ZrV₂S₅Se in Cm, No. 8 by r²SCAN+rVV10 (remark: without LO-TO splitting) → ω_max(Γ) 386 cm-1
InGaAl₂Sb₂As₂ in Cm, No. 8 by DFT-PBEsol → polycrystalline P-wave velocity 4.489 km/s, polycrystalline transverse sound velocity 2.508 km/s, Debye temperature derived from elastic moduli 277.3 K
SrBrI in C2/m by r²SCAN+rVV10 → crystallographic density Dx 3.949 g/cm³, mean NN distance 3.125 Å, a 15.13 Å, lattice constant b 4.662 Å, lattice parameter c 8.016 Å, conventional-cell β 118.8 °
VPtGa in F4̄3m, No. 216, with the lattice vectors of NbPtGa by TPSSh → computed bandgap 0.82 eV
WMoIrCo in Pmmm, No. 47, +2.4% (001) biaxial strain by DFT-r2SCAN → N(E) within ~0.2 eV of EF 0.506 states/eV per atom, mean Fermi speed 6.097 10⁵ m/s, strain energy 26.36 meV per atom, mean in-plane stress (negative in compression) 12.17 GPa
CaIrCuZn in R3m, No. 160 by DFT-HSE06 → volume 19.7 Å³/atom
CsNaCdTe2 in I-4m2 by DFT-HSE06 → computed bandgap 1.98 eV
TiTa₂Mo in F4̄3m, No. 216, with the lattice vectors of TiV₂Mo by DFT-HSE06 → N(E) within ~0.2 eV of EF 0.960 states/eV per atom, mean Fermi speed 6.693 10⁵ m/s
YHAt₂ in P6₃/mmc, No. 194 by PET-MAD-S 1.6+D3(BJ) (machine-learned potential) → bulk modulus K 29 GPa
Na₃AuTe₂ in R3̄c, No. 167 by DFT-r2SCAN (remark: without LO-TO splitting) → ω_max(Γ) 198 cm-1
W₃MoGeSi₇ in P4mm, No. 99 by DFT-PBEsol → c33 520.6 GPa, c44 202.9 GPa, Hill-averaged Poisson ratio 0.170, polycrystalline P-wave velocity 7.120 km/s, polycrystalline transverse sound velocity 4.490 km/s, Debye temperature derived from elastic moduli 617.4 K
Cd₂Mn₅Te₇ in R3m, No. 160 by MACE-MPA-0 (machine-learned potential) (remark: not the ground state) → shear modulus (VRH average) 12.77 GPa, modulus of elasticity (Hill average) 34.60 GPa, c11 62.52 GPa, c12 32.51 GPa, c13 26.86 GPa, c33 60.01 GPa
NbV2MoB4 in Amm2 by DFT-HSE06 → formation energy -0.85 eV atom⁻¹
CNH₆F in R3m, No. 160, +1.5% (0001) biaxial strain by HSE06+D3 (remark: without LO-TO splitting) → ω_max(Γ) 3158 cm-1
LuWO4 in P2/c, at 10 GPa by PET-OMAD-S (machine-learned potential) (remark: without LO-TO splitting) → ω_max(Γ) 805 cm-1
PtCu₂Sn₂ in P6̄m2, No. 187 by DFT-PBEsol → N(E) within ~0.2 eV of EF 0.291 states/eV per atom, shear modulus (VRH average) 29.68 GPa, modulus of elasticity (Hill average) 82.22 GPa, c11 163.6 GPa, c12 129.0 GPa, c13 65.58 GPa
BaH₄O₂BrCl in Cm, No. 8 by DFT-HSE06 → computed bandgap 6.12 eV
TaS₂ in R3̄m, No. 166, applied [112̄0]–[11̄00] shear of +6.75% by HSE06+D3(BJ) (remark: without LO-TO splitting) → ω_max(Γ) 403 cm-1; vs experimental value: unstrained TaS2 (2H, P63/mmc): highest zone-centre phonon 400 cm⁻¹ (Raman spectroscopy)
Ga₂AlP₂As in P3̄m1, No. 164 by DFT-HSE06 (remark: without LO-TO splitting) → ω_max(Γ) 294 cm-1
InAlGa2Sb3As in Pm by DFT-r2SCAN → volume 29.0 Å³/atom
Rh3Ru in Pm-3m, on the lattice of Rh3Co by optB86b-vdW → computed bandgap 0.00 eV
Ca2AuIn in P4/mmm by DFT-HSE06 (remark: doubtful: it relaxed to a cell whose proportions differ from the given one's by over 8%) → formation energy -0.59 eV atom⁻¹
TiPt₅P in P4/mmm, No. 123, applied [110]–[001] shear of +0.75% by MACE-MPA-0 (machine-learned potential) (remark: without LO-TO splitting) → ω_max(Γ) 314 cm-1
Zr2Ni2GaSb in I-42d by DFT-r2SCAN → computed bandgap 0.71 eV
SrNiCuSi in R3m, No. 160 by DFT-PBEsol → lowest zone-centre optic mode frequency (negative when imaginary) 80.25 cm-1, phonon-limited basal-plane resistivity at 300 K 8.724 μΩ·cm, phonon resistivity ρph parallel to c at T = 300 K 92.19 μΩ·cm, EPC constant λ 0.291, mean free path of electrons at 300 K 10.44 nm
SnGe₃ in R3m, No. 160 by optB86b-vdW → volume 26.8 Å³/atom
BaZnBiF in P4/nmm by DFT-r2SCAN → volume 25.1 Å³/atom
Pb₂SeTe in Pmm2, No. 25 by DFT-HSE06 (remark: without LO-TO splitting) → ω_max(Γ) 94 cm-1
Hf₂WPt in Fm3̄m, No. 225 by r²SCAN+D3(BJ) → volume 17.7 Å³/atom
PtCoGeSi in Pmn2₁, No. 31 by DFT-r2SCAN → volume 14.0 Å³/atom
LaSc₂O₄I in P4/mmm, No. 123 by DFT-HSE06 → lowest zone-centre optic mode frequency (negative when imaginary) -50.30 cm-1
SrCa₃S₄ in Cmmm, No. 65 by DFT-r2SCAN → volume 24.3 Å³/atom